Computed values

fluorite-type CoSi2 [Fm-3m] by PBE -> atomic volume 13 A^3/atom; vs experimental value: volume 12.87 Å³/atom (diffraction)
SrCaRu2O6 [I-42m], +3% uniaxial strain along [110], other dimensions held by PET-OMat-S (machine-learned potential) -> elastic strain energy 8.148 meV atom⁻¹, σ (uniaxial, tension positive) 6.885 GPa
rhombohedral bismuth iron oxide [#161] by r2SCAN+rVV10 -> total magnetic moment per atom 0.0 μB/atom; vs experimental value: BiFeO3 (perovskite): saturation moment per atom 0.01 μB (in a saturating field, 5 K, weak ferromagnetism of canted antiferromagnet, epitaxial film, SQUID magnetometry)
Pt₃PdSi₄ [#6] by PBEsol -> cell length a 5.558 Å, unit-cell parameter b 3.579 Å, lattice parameter c 5.955 Å, theoretical density 11.27 g cm⁻³, mean NN distance 2.423 Å, interaxial angle β in the conventional cell 90.11 deg